Simulation summary

[WC] Mg2Si2Y [P4/mmm], +0.8% biaxial strain in the (001) plane: mean atomic volume = 20.0 A^3/atom
[MACE-MPA-0 (machine-learned potential)] AlLuO7Si2 [C2]: mean atomic volume = 11.0 A^3/atom
[r²SCAN] Ba3La [Pm-3m]: mean atomic volume = 55.2 A^3/atom
[PET-MAD-S 1.6+D3(BJ) (machine-learned potential)] AsB4PSb2 [Amm2]: mean atomic volume = 15.0 A^3/atom
[SevenNet-l3i5 (machine-learned potential)] Hg2In3Na3Te8 [P-4]: mean atomic volume = 39.0 A^3/atom
[r²SCAN+SOC] K3LuV2O8 [P-3m1]: mean atomic volume = 15.9 A^3/atom [experimental value: volume 16.07 Å³/atom (293 K, diffraction)]
[OFR2] CuIn2Pt3 [P-3m1]: mean atomic volume = 16.5 A^3/atom
[GGA-PBEsol] TiTaGe2 [Pmmm]: mean atomic volume = 15.9 A^3/atom
[WC] NiAs-type BaO [P63/mmc], +2.4% uniaxial strain along [1-100]: mean atomic volume = 20.4 A^3/atom
[SCAN+rVV10] RuRh2 [Immm]: mean atomic volume = 13.4 A^3/atom
[HSE] ordered In1.5Al0.5O3 [R3]: mean atomic volume = 11.5 A^3/atom
[GGA-PBEsol] tantalum arsenide [Immm]: mean atomic volume = 17.1 A^3/atom
[PET-OMat-S (machine-learned potential)] Sc2AlGaW2O12 [P-3]: mean atomic volume = 11.0 A^3/atom
[OFR2] delafossite O2PdRh: mean atomic volume = 11.9 A^3/atom
[HSE12s] AuCoP [F-43m]: mean atomic volume = 16.1 A^3/atom
[PET-OMat-S (machine-learned potential)] MgSnO3 [P21/m]: mean atomic volume = 13.6 A^3/atom